SevenNet-0 (machine-learned potential) predicts that CrMoB2 (space group I41md, tetragonal) has a single-crystal elastic constant C44 of 89.63 GPa, a polycrystalline Poisson's ratio ν (Hill average) of 0.367, a vL (polycrystal) of 7.437 km/s, a transverse acoustic velocity vT in polycrystalline form of 3.406 km/s and a Debye characteristic temperature from elastic data of 540.9 K.

WC gives a sheet of Sn3S2Te4 a density of states within about 0.4 eV of the Fermi energy of 0.403 states/eV per atom.

PET-OMAD-S (machine-learned potential) gives ordered In0.5Ga0.25Al0.25Sb0.75As0.25 (space group Cm, monoclinic) an incompressibility of 47 GPa.

GGA-PBE gives ordered CuIn0.5Al0.5Se2 (space group P-3m1, trigonal) a volume per atom of 24.9 Å3/atom.

PBE+D3(BJ) gives a sheet of SnO (space group Pmn21) (4 layers) an electron affinity χ of 3.37 eV. Experimentally, SnO (P4/nmm) has an electron affinity of 3.8 eV (printed film about 4 nm thick, UPS).

GGA-PBE predicts that TaVC2 (space group R-3m) has a density of states within about 0.2 eV of the Fermi energy of 0.415 states/eV per atom and a Fermi velocity averaged over the Fermi surface of 4.846 10⁵ m/s.

HSE06@PBE gives N incorporated on the O sublattice (site 3 of 5) in Li2H2SeO5 (space group P21, monoclinic) (x_N = 10%) a calculated energy separation between the highest filled and lowest empty states of 2.878 eV, a total spin moment ms of the cell of 1 μ_B and a maximum spin magnetic moment on a single atom of 0.292 μ_B.

PBE+rVV10L gives IrMn3N (space group R-3m, rhombohedral) (remark: not the ground state) a magnetic moment per atom of 1.75 μB/atom.

GGA-PBE gives Al incorporated on the Ge sublattice in ordered Ge0.2Si0.8 (space group C2/m, monoclinic) (1 out of 6) an a of 6.786 Å, a b-axis length of 3.921 Å, a unit-cell parameter c of 16.10 Å, an avg. dopant–NN distance (4 neighbors) of 2.436 Å and a per-atom volume change ΔV/V0 of 0.413 %.

MACE-MPA-0 (machine-learned potential) gives a GaBP2(11-20) slab (space group P3m1, trigonal) (thickness t = 7.0 Å) a surface energy of 0.38 J/m².

GGA-PBEsol predicts that chalcopyrite copper indium diselenide has a volume per atom of 24.1 Å3/atom. In the lab, CuInSe2 (I-42d) shows a volume of 24.26 Å³/atom (diffraction).

PET-OMat-S (machine-learned potential) gives an AlScY2O6(11-20) slab (space group P-6m2, hexagonal) (thickness t = 7.0 Å) a surface energy of 1.01 J/m².

GGA-PBE gives a thin (11-20)-oriented layer of NbHfC2 (thickness ≈ 8 Å, indexed as {110} in the underlying cubic cell) an E_vac − EF of 3.60 eV.

GGA-PBE predicts that N incorporated on the C sublattice (next to 1 Si) in ordered Ge0.5SiSn0.5C (space group P3m1, trigonal) (x_N = 12.5%) has a density of states within about 0.4 eV of the Fermi energy of 0.188 states/eV per atom.

r2SCAN+D4 predicts that a two-dimensional (2D) nanosheet of Bi2Sb4Se6Te3 (space group C2/m, monoclinic) (1 ML) has an electron affinity χ of 4.57 eV.

GGA-PBEsol gives Ba incorporated on the Y sublattice (site 1 of 2) in AlSc2Y2N5 (space group R3m, rhombohedral) (1 out of 6) an avg. dopant–NN distance (6 neighbors) of 2.951 Å and a per-atom volume change ΔV/V0 of 9.050 %.

r2SCAN+rVV10 predicts that ordered Ba0.5Ca0.5NbO3 (space group Amm2, orthorhombic) has a density of states within about 0.4 eV of the Fermi energy of 0.260 states/eV per atom.

GGA-PBE predicts that ordered In0.4Ga0.2Al0.4As (space group Cm, monoclinic) has an a of 7.240 Å, a b-axis length of 4.182 Å and a unit-cell parameter c of 17.26 Å.

GGA-PBE predicts that silicon (space group Ia-3, cubic) has an a of 6.661 Å, a density ρ of 2.525 g/cm^3, a mean distance to the closest neighbouring atom of 2.334 Å and a minimum interatomic distance excluding H atoms of 2.334 Å. As measured, Si (Ia-3) has a = 6.636 Å (bc8) and a density of 2.559 g/cm³ (Si-III (gamma), cubic, metastable, after pressure release).

WC predicts that a ThCr2Si2-type Co2SrP2(101) slab (thickness t = 3.5 Å) has a maximum spin magnetic moment on a single atom of 0.737 μ_B.

GGA-PBEsol predicts that an aluminum antimonide(100) slab (space group Cmcm, orthorhombic) (thickness t = 5.5 Å) (remark: doubtful) has a density of states within about 0.2 eV of the Fermi energy of 0.448 states/eV per atom.

GGA-PBE predicts that the (101) surface of Bi2O2Se (space group I4/mmm) (7.5 Å film) has a surface energy of 0.32 J/m².

GGA-PBEsol gives ordered Al0.25Ga0.75As0.25P0.75 (space group R3m, rhombohedral) a maximum zone-centre vibrational frequency of the computational cell of 423.1 cm⁻¹ and an alloy formation enthalpy from the P-43m parent compounds AlGa3P4 and AlGa3As4 of 6.059 meV per atom.

r²SCAN predicts that a neutral vacant C site in WHfC (space group P3m1, trigonal) (simulation box of 27 atoms) has an average nearest-neighbor outward relaxation at the defect site of 0.034 Å and a displacement d_max of the most displaced host atom of 0.073 Å.

optB86b-vdW predicts that Cl substituting for O (next to 1 Ge and 2 Si) in GeSiO4 (space group Cmmm) (1 in 16) (remark: doubtful: the moment doesn't fit the electron count, so bands are partly filled on this k-mesh) has a total spin moment ms of the cell of 0.524 μ_B and a maximum spin magnetic moment on a single atom of 0.185 μ_B.

r²SCAN predicts that a two-dimensional (2D) nanosheet of gallium(II) sulfide (space group R-3m, rhombohedral) (3-layer-thick film) has an electron affinity χ of 3.75 eV.

GGA-PBE predicts that Al4PbIn (space group P2/m, monoclinic) has a volume per atom of 21.7 Å3/atom.

GGA-PBEsol gives the (11-20) surface of Ag2ClBr (space group R-3m) (7.9 Å film) a mean distance to the closest neighbouring atom of 2.630 Å, a z_max − z_min of the slab's atomic positions of 6.343 Å and a minimum nearest-neighbour distance of 2.596 Å.

GGA-PBEsol predicts that Ru2NbTi (space group P4/mmm, tetragonal) has a density of states within about 0.2 eV of the Fermi energy of 0.752 states/eV per atom and a Fermi velocity averaged over the Fermi surface of 3.540 10⁵ m/s.

vdW-DF-cx predicts that a vacancy-ordered double perovskite cesium hexabromostannate(111) slab (space group Fm-3m, cubic) (thickness t = 12.5 Å) has an electron affinity χ of 4.53 eV.

GGA-PBE gives an ordered Zr0.5Ti0.5O2(010) slab (space group P21212, orthorhombic) (thickness t = 5.1 Å) a surface energy of 0.90 J/m².

PET-OMat-S (machine-learned potential) predicts that a tetragonal zirconium oxysulfide(100) slab (thickness t = 9.0 Å) has a surface energy of 0.77 J/m².